Compound	Symmetry	Theory	Remark	Mean atomic volume [Å³/atom]	experiment
Mg<sub>4</sub>SiGe	P4/mmm	PBEsol	-	21.2	-
InAl2Sb3	P3m1	PET-OMAD-S+D3(BJ) (machine-learned potential)	-	29.8	-
Zr<sub>2</sub>Si<sub>2</sub>SO<sub>7</sub>	Cm	PBE	-	12.7	-
NiAs-type VP	-	PET-OMAD-S (machine-learned potential)	-	12.9	volume = 13.62 Å³/atom (diffraction)
Pb<sub>4</sub>SeS<sub>3</sub>	Pm-3m	BLYP	-	29.7	-
AlGaSb<sub>2</sub>	R3m	PBE	-	30.2	-
BiSnSbTe<sub>4</sub>	R3m	rev-vdW-DF2	-	33.3	-
orthorhombic tridymite (SiO<sub>2</sub>)	C222<sub>1</sub>	SevenNet-l3i5 (machine-learned potential)	-	15.8	volume = 15.08 Å³/atom (diffraction)
Ca<sub>2</sub>Si<sub>2</sub>As<sub>3</sub>Br<sub>3</sub>	Cm	PBEsol	-	26.8	-
Cu<sub>2</sub>Co	I4/mmm	PBEsol	-	11.0	-
SiGeC<sub>4</sub>N<sub>8</sub>	P-43m	r2SCAN	-	22.0	-
D024 TiPd3	P63/mmc	PET-OMat-S (machine-learned potential)	-	15.1	TiPd3 (Pm-3m): volume = 13.94 Å³/atom (diffraction)
GaAlNb<sub>6</sub>	Pm-3	r2SCAN	-	17.3	-
C14 HfAl2	P63/mmc	PBEsol	-	17.0	-
ZnCdO<sub>2</sub>	P3m1	PBE	-	14.5	-
Hg4Zn2Se2STe3	Pm	Stillinger-Weber (force field)	-	28.3	-
Cr3S4-type FeTi2S4	C2/m	SevenNet-0 (machine-learned potential)	-	15.7	-
MoSi2-type PdTi<sub>2</sub>	I4/mmm	MEAM (force field)	doubtful: it relaxed to a cell whose proportions differ from the given one's by over 8%	16.1	volume = 16.00 Å³/atom (diffraction)
Mo<sub>2</sub>W<sub>3</sub>Ta	Amm2	r2SCAN	-	16.2	-
Cd<sub>2</sub>Al<sub>2</sub>Mg<sub>3</sub>	Cm	LDA	-	19.2	-
RuZrSr<sub>2</sub>O<sub>6</sub>	P4/mmm	MACE-MPA-0 (machine-learned potential)	-	13.7	-
antifluorite Li<sub>2</sub>S	-	PBEsol	-	15.4	volume = 15.62 Å³/atom (diffraction)
zinc-blende HgSe	-	r2SCAN+D3(BJ)	-	29.2	volume = 28.07 Å³/atom (diffraction)
AlGa<sub>3</sub>InP<sub>5</sub>	R3m	PBEsol	-	21.2	-
Ga<sub>2</sub>NAs	P3m1	PBE	-	17.4	-
Zn<sub>2</sub>BaAs<sub>2</sub>	Pnma	PET-OMat-S (machine-learned potential)	-	24.0	volume = 23.19 Å³/atom (diffraction)
KO3Cl phase II	R3m	LDA	-	14.7	KO3Cl (P21/m): volume = 17.05 Å³/atom (diffraction)
AlGaO<sub>3</sub>	Cm	LDA	-	9.7	-
Ca<sub>2</sub>SiCO<sub>6</sub>	R32	PBE	-	13.6	-
half-Heusler NiHfSi	-	PET-OMat-S (machine-learned potential)	-	16.0	-
Sb<sub>2</sub>Cl<sub>3</sub>I<sub>3</sub>	P31m	PBE+D3(BJ)	-	35.2	-
IrTi<sub>3</sub>Hf<sub>4</sub>Si<sub>8</sub>	Pm	PBEsol	-	15.4	-